| formula | space group | case | expt. | theory | result |
|---|---|---|---|---|---|
| Zn₄Sn₃SiP₈ | C2 | under biaxial strain of +1.2% in the (001) plane | - | DFT (PBEsol) | mean atomic volume 21.7 Å3/atom |
| PbMgSe₂ | Pmmn | [010]–[100] shear strain: +4.5% | - | r²SCAN+rVV10 | average nearest-neighbor distance ⟨d_NN⟩ 2.679 Å; shortest Mg–neighbor distance in the first coordination shell 2.566 Å; distance from magnesium to the furthest atom in its first coordination sphere 2.592 Å |
| TiRu₂MoN₄ | P3̄m1 | 6 GPa | - | mBEEF | calculated bandgap 0.00 eV |
| HgS | P3m1 | - | HgS (F-43m): volume = 25.05 Å³/atom (diffraction) | DFT (PBEsol) | mean atomic volume 25.5 Å3/atom |
| ZrCu₄Cd | F4̄3m | - | - | HSE12 | bulk modulus B 125 GPa |
| Cd₃Zn₂S₅ | I4̄m2 | - | - | LAK | mean atomic volume 24.0 Å3/atom |
| C15 TaV₂ | Fd3̄m | - | - | PBEsol+SOC | electronic density of states near the Fermi level (within about 0.2 eV) 1.362 states/eV per atom |
| NbIr | P4/mmm | - | - | PBEsol+DMFT | largest long-lived d-shell local moment in the paramagnetic state 0.076 Bohr magnetons; largest instantaneous d-shell magnetic moment 1.715 Bohr magnetons; QP mass enhancement 1.073 |
| Mg₂Hg₂S₃Te | R3m | - | - | MACE-MPA-0+D3(BJ) (machine-learned potential) | mean atomic volume 26.9 Å3/atom |
| LaAg₅Se₄ | C2/m | under biaxial strain of +1.6% in the (100) plane | - | HSE06 hybrid DFT | calculated lowest direct bandgap 0.660 eV |
| NbFeIrNi | Pmmm | -4.5% biaxial strain in the (001) plane | - | DFT-LDA | electronic density of states near the Fermi level (within about 0.2 eV) 0.856 states/eV per atom; mean carrier speed at the Fermi energy 3.157 10⁵ m/s; near-E_F spin polarization -10.73 %; largest local magnetic moment (spin contribution) 0.966 Bohr magnetons |
| CoAgCu2Al6 | P3m1 | - | - | EAM (force field) | mean atomic volume 16.5 Å3/atom |
| Pb2AlTaO6 | Fm-3m | - | - | DFT (PBEsol) | calculated lowest direct bandgap 2.617 eV |
| L12 Fe3Ga | Pm-3m | -0.75% uniaxial strain along [111] | - | HSE06 hybrid DFT | calculated bandgap 0.00 eV |
| Mg₄PbP₂As₂ | P4/mmm | - | - | rSCAN | calculated bandgap 0.00 eV |
| CdHgZn₆Te₈ | Cm | - | - | Stillinger-Weber (force field) | lowest optical-branch frequency at the BZ center (negative for an imaginary mode) 33.54 cm-1 |